Calculated properties

HSE06@PBE gives K3AgO2 (Pn-3m, No. 224) (external pressure of 4 GPa) a calculated lowest direct band-gap energy E_dir of 1.566 eV.
PBEsol gives nitratine (sodium nitrate) (under biaxial strain of +2.4% in the (0001) plane, other dimensions fixed) a strain energy per atom of 2.465 meV atom⁻¹ and an average of the two in-plane principal stresses (tension taken as positive) of 1.786 GPa.
r2SCAN+D3(BJ) gives cubic yttria (Ia-3, No. 206) a VRH Poisson's ratio of 0.309, a polycrystalline P-wave velocity of 6.888 km s⁻¹, a S-wave velocity of the polycrystalline material of 3.620 km s⁻¹ and a Debye characteristic temperature from elastic data of 490.7 K. Experimentally, it has a Poisson's ratio of 0.29 (ceramic, Raytran yttria), a longitudinal speed of sound of 6.876 km/s (polycrystal, 99.99% dense, ultrasonic pulse-echo), a transverse speed of sound of 3.712 km/s (polycrystal, 99.7% dense, ultrasonic) and a Debye temperature of 460 K (approximate).
PBE+D3(BJ) predicts that Na4SrCS (P-6m2, No. 187) has a mean density of states in a window of roughly ±0.2 eV centred on E_F of 0.181 states/eV per atom.